Simulation summary

SevenNet-0 (machine-learned potential) predicts that WC-type NbN (P-6m2) has a V/N of 11.1 Å3/atom. In the lab, it shows a volume of 10.44 Å³/atom (diffraction).

DFT-PBE predicts that AlBN₂ (112̄0) (R3m) (5.7 Å film) has a surface formation energy of 0.64 J/m^2.

DFT-PBE predicts that In₆AsP₂Sb₃ (P31m) has a maximum zone-centre phonon frequency ω_max of the modelled cell of 283.9 cm^-1 and a ΔH_mix relative to In₂PSb (P3m1) and In₂AsSb (P3m1) of -0.904 meV per atom.

revTPSS predicts that N substituting for O (site 4 of 4) in BaPbTi2O6 (Pmm2) (16.7% N) has a total spin moment per cell of 1 Bohr magnetons and a maximum local spin moment of 0.552 Bohr magnetons.

DFT-PBE predicts that AlInGa2O6 (Cm) has an effective mass of electrons of 0.23 m0.

DFT-PBE gives In2AlGaO6 (R3) (remark: doubtful) a hole eff. mass (directional harmonic avg.) of 1.991 m0.

DFT-PBE predicts that ordered HgS₀.₅Te₀.₅ (112̄0) (R3m) (6.6 Å film) has an EA of 4.38 eV.

DFT-PBE gives GaAlO₃ (0001) (R3̄) (8.8 Å film) an ionization energy of 6.59 eV.

AM05 predicts that Pb₆SnS₇ (R3̄m) has a computed maximum gap around the Fermi energy of 0.289 eV and a computed E_LUMO − E_HOMO of 0.289 eV.

DFT-PBE predicts that the (10-10) surface of wurtzite CdTe (P63mc) (16.2 Å film) has a surface formation energy of 0.18 J/m^2.

HSE06@PBE predicts that the (110) surface of pyrite-type ZnSe2 (Pa-3) (8.8 Å film) has an ionization energy of 5.73 eV.

optB88-vdW gives a neutral O vacancy (4-fold site) in YNbO4 (P2/c) (24-atom cell) a computed maximum gap around the Fermi energy of 2.230 eV and a computed E_LUMO − E_HOMO of 0.837 eV. Measurements on undoped YNbO4 (C2/c) find an optical gap of 4.4 eV (luminescence excitation spectrum).

DFT-PBEsol gives a neutral Rh-on-Ir antisite (site 2 of 2) in RhIr₃O₈ (Cmmm) (24-atom cell, from the pure elements) (remark: doubtful: it includes the strain energy of another functional's geometry) a formation enthalpy of -0.25 eV.

HSE06@PBE gives hafnium silicate (010) (Cmmm) (9.8 Å film) an ionization energy of 8.02 eV.

DFT-r2SCAN gives ordered PbS₀.₂Se₀.₄Te₀.₄ (112̄0) (R3m) (6.6 Å film) an ionization energy of 4.75 eV.

DFT (LDA) predicts that a neutral Hf vacancy defect in ordered Hf₀.₅Zr₀.₅O₂ (P4̄m2) (24-atom cell, from the pure elements) (remark: doubtful: it includes the strain energy of another functional's geometry) has a formation enthalpy of 17.69 eV.

HSE06@PBE gives a 2D sheet of 3R-molybdenum ditelluride (3 layers) a computed bandgap energy of 1.27 eV. Experiment gives MoTe2 (1H hexagonal monolayer, P63/mmc) a band gap of 1.9 eV (monolayer, film, 9 K, scanning tunneling spectroscopy).

PBEsol+D3(BJ) gives CdZn₂S₂Se (I4̄m2) (remark: doubtful: it includes the strain energy of another functional's geometry) a ΔEf of -0.68 eV atom⁻¹.

DFT-PBEsol predicts that ordered Sn₀.₂₅Ge₀.₂₅Si₀.₅O₂ (Cmm2) has a cell length a of 6.139 Å, a lattice constant b of 6.275 Å and a lattice parameter c of 5.773 Å.

PET-MAD-S 1.6 (machine-learned potential) predicts that lithium nickel oxide (001) (I4₁/amd) (8.3 Å film) has a surface formation energy of 1.61 J/m^2.

r2SCAN+D3(BJ) gives gallium antimonide (100) (I4̄m2) (13.6 Å film) (remark: doubtful: it includes the strain energy of another functional's geometry) a surface formation energy of 0.60 J/m^2.

PET-OMat-S (machine-learned potential) predicts that ordered Ga₀.₂₅Al₀.₇₅Sb₀.₅As₀.₅ (Amm2) has a ΔEf of -0.26 eV atom⁻¹.

PET-OMat-S (machine-learned potential) predicts that a neutral Hf-on-Zr antisite in a sheet of HfZrSe4 (24-atom cell, from the pure elements) has a formation enthalpy of 0.02 eV.

DFT-PBE gives the (110) surface of Ca3BN3 (P4/mmm) (7.6 Å film) a computed min. direct gap of 0.891 eV.